DFT results

DFT (r2SCAN) run on La₃CoSn (space group Pm-3m, No. 221), +1.6% biaxial strain parallel to (111), zero out-of-plane strain finished: average nearest-neighbour interatomic distance = 2.887 Å, shortest bond length from La to its first coordination sphere = 2.670 Å, d_max from La to its first coordination shell = 2.670 Å
HSE06+D3(BJ) run on NbWO4 (space group Pm) finished: theoretical energy gap = 0.00 eV
r²SCAN+D3(BJ) run on Hf₂SnS₂Se₄ (space group P3m1, No. 156), -2% [11-20] uniaxial strain finished: theoretical energy gap = 0.49 eV
non-SCC DFTB (tight binding) run on SiO2 (space group P6322), +1.6% uniaxial strain along [0001] finished: minimum optical phonon frequency ω_min at the Γ point (imaginary modes negative) = 34.00 1/cm
DFT (r2SCAN) run on CdMg₂S₂O (space group Cm, No. 8) (remark: doubtful) finished: direction-averaged optical dielectric constant = 4.368, n∞ (orientational average) = 2.090
SevenNet-0 (machine-learned potential) run on PtIn2 (space group I4/mcm) finished: E_form = -0.42 eV/atom
DFT-PBEsol run on SrAuGe₃ (space group I4mm, No. 107) finished: volume = 21.2 Å³/atom
DFT-PBEsol run on Ba6CoNi2Ge3 (space group Cm) finished: E_form = -0.34 eV/atom
hybrid DFT (HSE06) run on AgInSe (space group Cmcm, No. 63) finished: theoretical energy gap = 0.00 eV
SevenNet-0 (machine-learned potential) run on NaTlIn₂Cl₄ (space group P2/m, No. 10) finished: B0 = 22 GPa
r²SCAN+rVV10 run on gamma′-Ni₃Al finished: density of states within about 0.2 eV of the Fermi energy = 0.544 states/eV per atom, ⟨vF⟩ = 3.201 10⁵ m/s, degree of spin polarisation around EF = -62.17 %, largest atomic spin magnetic moment = 0.344 μ_B; vs expt.: ordered moment = 0.075 μB (cubic Cu3Au type (L1_2), for Ni, magnetisation)
hybrid DFT (HSE06) run on YNi₃Cu₂ (space group P6/mmm, No. 191) finished: E_form = -0.19 eV/atom
hybrid DFT (HSE06) run on CdVPd₂ (space group P4/mmm, No. 123) (remark: without LO-TO splitting) finished: highest-frequency Γ mode without LO–TO splitting = 278 1/cm
SevenNet-0 (machine-learned potential) run on Mg₂Cd₂ZnSe₅ (space group Imm2, No. 44) finished: E_form = -0.89 eV/atom
DFT-PBEsol run on CsHI₂ (space group C2/c, No. 15) finished: theoretical direct band gap = 4.107 eV
DFT-PBEsol run on CaMnSe2O8 (space group C2/m) finished: volume = 14.0 Å³/atom
PET-MAD-S 1.6+D3(BJ) (machine-learned potential) run on ZnHg4SSeTe3 (space group Cm), on the lattice of CdHg4SSeTe3 finished: minimum optical phonon frequency ω_min at the Γ point (imaginary modes negative) = 16.13 1/cm
MACE-MPA-0 (machine-learned potential) run on Pd₃CuAu₂In₆ (space group R-3, No. 148) finished: modulus of rigidity (Hill average) = 11.43 GPa, E_Hill = 32.54 GPa, highest phonon frequency at q = 0 for the cell used in the calculation = 171.6 1/cm, energy relative to the composition-weighted average of PdAuIn₂ and PdCuIn₂ in their P-3m1 forms = 7.137 meV atom⁻¹, Poisson's ratio from the Hill-averaged bulk and shear moduli = 0.424
optB86b-vdW run on PbSiGe₆ (space group I-4, No. 82) finished: volume = 25.3 Å³/atom
hybrid DFT (HSE06) run on LiBa2AgAs2 (space group P-6m2), on the lattice of LiBa2AgP2 finished: theoretical energy gap = 0.97 eV
HISS+SOC run on Ba2Rh (space group P-3m1) (remark: without LO-TO splitting) finished: highest-frequency Γ mode without LO–TO splitting = 105 1/cm
hybrid DFT (HSE06) run on La6InSn3 (space group Pmm2) (remark: doubtful: it relaxed to a cell whose proportions differ from the given one's by over 8%) finished: volume = 33.4 Å³/atom
DFT (r2SCAN) run on K₂ScInI₄Br₂ (space group P-1, No. 2) finished: E_form = -1.61 eV/atom
HISS run on WNbRuNi (space group Pmmm, No. 47) finished: theoretical energy gap = 0.00 eV